With GGA-PBEsol, we obtain for tetragonal CaCoNiSb₂ (I-4m2, No. 119) a net magnetization of 0.13 μB/atom. With rev-vdW-DF2, we obtain for CrTaTe4 (P2/m) (-1% uniaxial strain along [010]) a net magnetization of 0.42 μB/atom. Calculations on rhombohedral Mn₃SnN (R-3m, No. 166) with GGA-PBEsol yield a net magnetization of 0.00 μB/atom. When Mn3SnN (perovskite, Pm-3m) is measured, the saturation moment per atom is 0.396 μB (ferromagnetic, per Mn atom). Calculations on YFe5 (P6/mmm) with GGA-PBEsol yield a net magnetization of 1.48 μB/atom. Calculations on orthorhombic TiVO₄ (Cmmm, No. 65) with GGA-PBEsol yield a net magnetization of 0.17 μB/atom. Calculations on a freestanding sheet of HfVS₄ with GGA-PBE yield a net magnetization of 0.17 μB/atom. Calculations on monoclinic PdCrO₂ (C2/m, No. 12) with GGA-PBE yield a net magnetization of 0.00 μB/atom. Calculations on rhombohedral PtNi₄ (R-3m, No. 166) (under biaxial strain of +1% in the (0001) plane) with rVV10 yield a net magnetization of 0.60 μB/atom. With PBE+U, we obtain for tetragonal Cs₂Co₂Zn₄O₇ (P4₂/mnm, No. 136) a net magnetization of 0.00 μB/atom. Calculations on orthorhombic TiYAl₂O₆ (Imm2, No. 44) with PBE+U yield a net magnetization of 0.10 μB/atom. Calculations on MnCl2 (Fm-3m) with rev-vdW-DF2 (remark: not the ground state) yield a net magnetization of 1.67 μB/atom. With LDA, we obtain for cubic LaFeO₃ (Pm-3m, No. 221) (under an applied pressure of 3 GPa) a net magnetization of 0.51 μB/atom. In experiments on LaFeO3 (orthorhombic perovskite, Pnma) at ambient pressure, the saturation moment per atom is 0.0088 μB (single crystal, in a saturating field, weak ferromagnetic moment of canted antiferromagnet). With GGA-PBE, we obtain for tetragonal RuFe₂Pd (P4/mmm, No. 123) (remark: not the ground state) a net magnetization of 1.85 μB/atom. With GGA-PBEsol, we obtain for tetragonal BaCrSb₂ (I4/mmm, No. 139) (ε_[001] = -0.75%, uniaxial) a net magnetization of 0.00 μB/atom. Calculations on Fe6PtNi5 (P4/mmm) (+1.6% uniaxial strain along [110]) with GGA-PBE yield a net magnetization of 1.65 μB/atom. With PBE+U, we obtain for monoclinic CoIn₂MnO₆ (P2₁/c, No. 14) a net magnetization of 0.60 μB/atom. Calculations on GdGaO3 (C2/m) with GGA-PBE yield a net magnetization of 1.40 μB/atom. Calculations on tetragonal Pb₂RuSnO₆ (P4/mmm, No. 123) with r²SCAN (remark: doubtful) yield a net magnetization of 0.20 μB/atom. Calculations on SrCuVF7 (C2) with r²SCAN yield a net magnetization of 0.10 μB/atom. With LDA, we obtain for tetragonal Mn₂CdZnO₄ (P4/mmm, No. 123) (remark: not the ground state) a net magnetization of 1.22 μB/atom. With HSE, we obtain for MnNiP2S6 (C2) (+2.4% biaxial strain in the (001) plane) a net magnetization of 0.30 μB/atom. Calculations on orthorhombic SrRuO₃ (shear strain of +1.5% between the [010] and [001] directions) with GGA-PBE yield a net magnetization of 0.39 μB/atom. In the lab, unstrained SrRuO3 (orthorhombic distorted perovskite (GdFeO3 type), Pnma) shows a saturation moment per atom of 0.28 μB (high-field magnetization). With rev-vdW-DF2, we obtain for orthorhombic Mn₅FeSn₂ (Amm2, No. 38) (under biaxial strain of -2.4% in the (010) plane) a net magnetization of 1.23 μB/atom. With GGA-PBEsol, we obtain for orthorhombic NdCoAl₄ (Pmma, No. 51) a net magnetization of 0.55 μB/atom. Calculations on orthorhombic WCo₃ (Pmmm, No. 47) (alternating spin-up and spin-down (110) planes) with GGA-PBE yield a net magnetization of 0.00 μB/atom. Calculations on rhombohedral AgCrSeTe (R3m, No. 160) with MS2 yield a net magnetization of 0.75 μB/atom. Calculations on trigonal CaMn₂P₂ (P-3m1, No. 164) with GGA-PBEsol yield a net magnetization of 0.67 μB/atom. Calculations on orthorhombic FeMnPtNi (Pmmm, No. 47) (under biaxial strain of +1% in the (001) plane) with GGA-PBEsol yield a net magnetization of 0.00 μB/atom. Calculations on monoclinic Cs₄Fe₂S₅ (Cm, No. 8) with GGA-PBEsol (remark: not the ground state) yield a net magnetization of 0.71 μB/atom. With GGA-PBEsol, we obtain for tetragonal Mn₆InGaN₂ (P4/mmm, No. 123) (under biaxial strain of -4.5% in the (001) plane) a net magnetization of 0.74 μB/atom. Calculations on CoNi2 (P-3m1) with GGA-PBEsol yield a net magnetization of 0.98 μB/atom. With GGA-PBEsol, we obtain for post-perovskite CaIrO₃ (under biaxial strain of +1.6% in the (001) plane) a net magnetization of 0.11 μB/atom. Measurements on unstrained CaIrO3 (Cmcm) find a saturation moment per atom of 0.008 μB (polycrystal, 5 K, SQUID magnetometry).